| formula | space group | method | result | expt. |
|---|---|---|---|---|
| FePd<sub>2</sub>Rh | P4/mmm, tetragonal | PBEsol | elastic stiffness constant C<sub>12</sub> 184.2 GPa; elastic stiffness constant C<sub>13</sub> 173.7 GPa; elastic stiffness constant C<sub>33</sub> 305.1 GPa; elastic stiffness constant C<sub>44</sub> 126.1 GPa; largest local spin magnetic moment μ<sub>spin</sub> 3.151 Bohr magnetons; Voigt-Reuss-Hill Poisson ratio ν<sub>VRH</sub> 0.309 | - |
| FeCo2Ga | Fm-3m | PBEsol | elastic stiffness constant C<sub>12</sub> 182.7 GPa; elastic stiffness constant C<sub>44</sub> 148.0 GPa; largest local spin magnetic moment μ<sub>spin</sub> 2.764 Bohr magnetons; Voigt-Reuss-Hill Poisson ratio ν<sub>VRH</sub> 0.306; longitudinal sound velocity v<sub>l</sub> (polycrystalline) 6.185 km s⁻¹; S-wave velocity of the polycrystalline material 3.270 km s⁻¹ | - |
| CoMnSi | I4mm, tetragonal | PBEsol | elastic stiffness constant C<sub>12</sub> 128.3 GPa; elastic stiffness constant C<sub>13</sub> 202.4 GPa; elastic stiffness constant C<sub>33</sub> 269.6 GPa; elastic stiffness constant C<sub>44</sub> 158.3 GPa; largest local spin magnetic moment μ<sub>spin</sub> 1.825 Bohr magnetons; Voigt-Reuss-Hill Poisson ratio ν<sub>VRH</sub> 0.305 | CoMnSi (Pnma): ordered moment = 2.2 μB (for Mn, roughly, in the non-collinear state) |
| Fe<sub>2</sub>SiZn | P4/mmm, tetragonal | PBEsol | elastic stiffness constant C<sub>12</sub> 165.0 GPa; elastic stiffness constant C<sub>13</sub> 160.6 GPa; elastic stiffness constant C<sub>44</sub> 152.9 GPa; largest local spin magnetic moment μ<sub>spin</sub> 0.712 Bohr magnetons; S-wave velocity of the polycrystalline material 3.682 km s⁻¹; elastic Debye temperature θ<sub>D</sub> 549.7 K | - |